Within r²SCAN+D4, HfSe3 (space group P21/m) is found to have an energy of a vacancy of Se in a face of 0.34 eV. strontium metaniobate (space group Pbcn) was studied in DFT (r2SCAN), where its volume equals 13.4 Å³ per atom. When SrNb2O6 (P21/c) is measured, the volume is 13.18 Å³/atom (diffraction). The (102) surface of HfTiCu (space group P4/nmm) was studied in DFT (r2SCAN), where its surface energy equals 2.14 J/m². Within r²SCAN+rVV10, RbCuSe4 (001) (space group P2_12_12_1) is found to have a surface energy of 0.25 J/m². Ca2CrNbO6 (space group P2_1/c) was studied in r²SCAN+U, where its theoretical band gap equals 2.46 eV. Within DFT (r2SCAN), the (10-11) surface of Mg14AlBi (space group P-6m2) is found to have a surface energy of 0.64 J/m². zircon-type lutetium orthovanadate (space group I4_1/amd) was studied in DFT (r2SCAN), where its depth of the self-trapped hole's level equals 0.81 eV, its hole self-trapping energy equals 0.29 eV and its depth of the level of a hole self-trapped on O equals 0.81 eV. scandium disilicate (space group P-1) was studied in DFT (r2SCAN), where its density equals 3.56 g/cm³, its energy above competing phases equals 77 meV/atom and its cohesive energy equals 6.75 eV/atom. Experiment gives Sc2Si2O7 (thortveitite, C2/m) a density of 3.3 g/cm³. Pd3Se4 (111) (space group Fd-3m) was studied in RPBE, where its work function equals 4.77 eV. Within DFT (r2SCAN), Ge3As2P (space group C2/m) is found to have a bulk modulus of 25 GPa. PtTe5 (space group P-3m1) was studied in r²SCAN+rVV10 (remark: with most of the surface rearranged), where its mean surface energy of the equilibrium shape equals 0.314 J/m², its share of the equilibrium shape on its main form of face equals 60 %, its flatness of the equilibrium shape equals 1.93, its elongation of the equilibrium shape equals 1 and its formation energy of a 5 nm particle equals -0.073 eV per atom. Within DFT (r2SCAN), rock-salt TiB (space group Fm-3m) is found to have a density of 4.20 g/cm³, a cohesive energy of 5.81 eV/atom and a states at Fermi level of 0.565 per eV per atom. In experiments on TiB (Pnma), the cohesive energy is 279 kcal/mol (298 K). In experiments on TiB (orthorhombic, Pnma), the density is 4.56 g/cm³ (theoretical density).